DFT results

CsIO₃ (space group I4cm), temperature: 300; DFT-r2SCAN; lattice thermal conductivity in its best direction at 300 K by the Boltzmann equation in r2SCAN: 0.83 W/(m K); mean lattice thermal conductivity with one isotope of each element at 300 K by the Boltzmann equation in r2SCAN: 0.82 W/(m K); share of the heat-carrying phonons' scattering that is by four-phonon collisions at 300 K by the Boltzmann equation in r2SCAN: 13.5 %; free path beyond which half of the heat is carried at 300 K by the Boltzmann equation in r2SCAN: 9.2 nm; lattice thermal conductivity along a at 300 K by the Boltzmann equation in r2SCAN: 0.81 W/(m K); lattice thermal conductivity along b at 300 K by the Boltzmann equation in r2SCAN: 0.81 W/(m K)
Be₄Te₃Se (space group P4̄3m), temperature: 300; DFT-r2SCAN; lattice thermal conductivity in its best direction at 300 K by the Boltzmann equation in r2SCAN: 40.32 W/(m K); mean lattice thermal conductivity with one isotope of each element at 300 K by the Boltzmann equation in r2SCAN: 53.69 W/(m K); share of the heat-carrying phonons' scattering that is by four-phonon collisions at 300 K by the Boltzmann equation in r2SCAN: 5.7 %; free path beyond which half of the heat is carried at 300 K by the Boltzmann equation in r2SCAN: 148.3 nm; lattice thermal conductivity along a at 300 K by the Boltzmann equation in r2SCAN: 40.32 W/(m K); lattice thermal conductivity along b at 300 K by the Boltzmann equation in r2SCAN: 40.32 W/(m K)
Rb₂CdGe (space group Cmcm), temperature: 300; DFT-r2SCAN; lattice thermal conductivity in its best direction at 300 K by the Boltzmann equation in r2SCAN: 0.91 W/(m K); mean lattice thermal conductivity with one isotope of each element at 300 K by the Boltzmann equation in r2SCAN: 0.77 W/(m K); share of the heat-carrying phonons' scattering that is by four-phonon collisions at 300 K by the Boltzmann equation in r2SCAN: 17.0 %; free path beyond which half of the heat is carried at 300 K by the Boltzmann equation in r2SCAN: 5.8 nm; lattice thermal conductivity along a at 300 K by the Boltzmann equation in r2SCAN: 0.74 W/(m K); lattice thermal conductivity along b at 300 K by the Boltzmann equation in r2SCAN: 0.64 W/(m K)
MgAl₄SiP₆ (space group C222), temperature: 300; DFT-r2SCAN; lattice thermal conductivity in its best direction at 300 K by the Boltzmann equation in r2SCAN: 52.61 W/(m K); mean lattice thermal conductivity with one isotope of each element at 300 K by the Boltzmann equation in r2SCAN: 49.97 W/(m K); share of the heat-carrying phonons' scattering that is by four-phonon collisions at 300 K by the Boltzmann equation in r2SCAN: 6.8 %; free path beyond which half of the heat is carried at 300 K by the Boltzmann equation in r2SCAN: 293.8 nm; lattice thermal conductivity along a at 300 K by the Boltzmann equation in r2SCAN: 43.07 W/(m K); lattice thermal conductivity along b at 300 K by the Boltzmann equation in r2SCAN: 52.61 W/(m K)
Cu₂SiTe₃ (space group Pnnm), temperature: 300; DFT-r2SCAN; lattice thermal conductivity in its best direction at 300 K by the Boltzmann equation in r2SCAN: 2.06 W/(m K); mean lattice thermal conductivity with one isotope of each element at 300 K by the Boltzmann equation in r2SCAN: 1.65 W/(m K); share of the heat-carrying phonons' scattering that is by four-phonon collisions at 300 K by the Boltzmann equation in r2SCAN: 13.3 %; free path beyond which half of the heat is carried at 300 K by the Boltzmann equation in r2SCAN: 53.7 nm; lattice thermal conductivity along a at 300 K by the Boltzmann equation in r2SCAN: 1.37 W/(m K); lattice thermal conductivity along b at 300 K by the Boltzmann equation in r2SCAN: 1.48 W/(m K)
2H-SiC; DFT-r2SCAN; lattice thermal conductivity in its best direction at 300 K by the Boltzmann equation in r2SCAN: 501.60 W/(m K)
AgCuSc2Te4 (space group R3m), temperature: 300; DFT-r2SCAN; lattice thermal conductivity in its best direction at 300 K by the Boltzmann equation in r2SCAN: 1.63 W/(m K); mean lattice thermal conductivity with one isotope of each element at 300 K by the Boltzmann equation in r2SCAN: 1.44 W/(m K); share of the heat-carrying phonons' scattering that is by four-phonon collisions at 300 K by the Boltzmann equation in r2SCAN: 18.5 %; free path beyond which half of the heat is carried at 300 K by the Boltzmann equation in r2SCAN: 35.9 nm; lattice thermal conductivity along a at 300 K by the Boltzmann equation in r2SCAN: 1.63 W/(m K); lattice thermal conductivity along b at 300 K by the Boltzmann equation in r2SCAN: 1.63 W/(m K)
β-HfB₂O₅, temperature: 300; DFT-r2SCAN; lattice thermal conductivity in its best direction at 300 K by the Boltzmann equation in r2SCAN: 15.85 W/(m K); mean lattice thermal conductivity with one isotope of each element at 300 K by the Boltzmann equation in r2SCAN: 13.31 W/(m K); share of the heat-carrying phonons' scattering that is by four-phonon collisions at 300 K by the Boltzmann equation in r2SCAN: 2.0 %; free path beyond which half of the heat is carried at 300 K by the Boltzmann equation in r2SCAN: 132.4 nm; lattice thermal conductivity along a at 300 K by the Boltzmann equation in r2SCAN: 14.06 W/(m K); lattice thermal conductivity along b at 300 K by the Boltzmann equation in r2SCAN: 11.86 W/(m K)
sulvanite-type Cu₃VSe₄, temperature: 300; DFT-r2SCAN; lattice thermal conductivity in its best direction at 300 K by the Boltzmann equation in r2SCAN: 7.34 W/(m K); mean lattice thermal conductivity with one isotope of each element at 300 K by the Boltzmann equation in r2SCAN: 7.51 W/(m K); share of the heat-carrying phonons' scattering that is by four-phonon collisions at 300 K by the Boltzmann equation in r2SCAN: 12.5 %; free path beyond which half of the heat is carried at 300 K by the Boltzmann equation in r2SCAN: 114.0 nm; lattice thermal conductivity along a at 300 K by the Boltzmann equation in r2SCAN: 7.34 W/(m K); lattice thermal conductivity along b at 300 K by the Boltzmann equation in r2SCAN: 7.34 W/(m K); vs experiment: thermal conductivity = 7.07 W/(m K) (polycrystal, 99% dense, 323 K, less the electrons' part, laser flash with Dulong-Petit heat capacity)
IrBO₃ (space group P6₃/m); DFT-r2SCAN; lattice thermal conductivity in its best direction at 300 K by the Boltzmann equation in r2SCAN: 71.46 W/(m K)
Zn₂TeS (space group Cm); DFT-r2SCAN; lattice thermal conductivity in its best direction at 300 K by the Boltzmann equation in r2SCAN: 12.24 W/(m K)
Al₄SbAs₃ (space group P4̄3m); r2SCAN+rVV10; lattice thermal conductivity in its best direction at 300 K by the Boltzmann equation in r2SCAN: 52.69 W/(m K)